GGA-PBEsol run on Ga2AlP2As (Cm, No. 8) finished: a-axis length = 12.94 Å, b lattice parameter = 3.907 Å, lattice parameter c = 5.515 Å
PBE+D3(BJ) run on In2TeSe (R3m), sheet, 2 layers finished: hole conductivity effective mass (directional harmonic mean) = 1.633 m_e
GGA-PBE run on TiNbCN (R3m, No. 160) finished: mean density of states in a window of roughly ±0.4 eV centred on EF = 0.337 states/eV per atom
HSEsol run on InTe(101) surface (I4/mcm, No. 140), 10.8 Å film (remark: doubtful: the gap is so narrow that the bands may be crossed or inverted) finished: theoretical energy band gap = 0.14 eV [experiment: bulk InTe (tetragonal TlSe-type, I4/mcm): band gap 0.4 eV (77 K, scanning tunnelling spectroscopy)]
DFT-LDA run on PbSnSSe (P3m1, No. 156), substitutional arsenic on the selenium site (As_Se), 1 in 9 finished: mean density of states in a window of roughly ±0.4 eV centred on EF = 0.132 states/eV per atom
DFT-LDA run on Al2B3P5(010) surface (Cm, No. 8), 3.4 Å film finished: CBM depth below vacuum = 4.36 eV
HSE run on cubic perovskite SrTiO3 finished: theoretical energy band gap = 3.25 eV [experiment: band gap 3.2 eV (bulk)]
PET-OMAD-S (machine-learned potential) run on ordered Cd0.8Hg0.2S (I-4m2, No. 119) finished: elastic stiffness coefficient c44 = 24.43 GPa, Poisson's ratio from the Hill-averaged bulk and shear moduli = 0.376, longitudinal wave speed cL in a polycrystal = 3.879 km/s, polycrystalline shear wave velocity = 1.729 km/s, Debye temperature (elastic) = 199.0 K
revPBE run on VOCl, substitutional selenium on the chlorine site (Se_Cl) in a sheet, 25% Se finished: mean density of states in a window of roughly ±0.4 eV centred on EF = 0.662 states/eV per atom, spin polarization P close to the Fermi level = 98.03 %, total magnetization of the cell = 7 μB, highest spin magnetic moment among all atomic sites = 1.410 μB
AM05 run on TiNiSi2 (Pmmm, No. 47), substitutional tantalum on the titanium site (Ta_Ti), under +1.5% of biaxial strain in the (010) plane ({110} on the underlying tetragonal axes), 12.5% Ta finished: mean density of states in a window of roughly ±0.4 eV centred on EF = 0.509 states/eV per atom
GGA-PBEsol run on NiSi (Pmmn), (100) surface, 8.9 Å film finished: mean density of states in a window of roughly ±0.2 eV centred on EF = 0.397 states/eV per atom
PBEsol0 run on Rh2O3 (R-3c) finished: theoretical energy band gap = 3.19 eV [experiment: optical gap 1.22 eV (corundum, 298 K, indirect, reflectance)]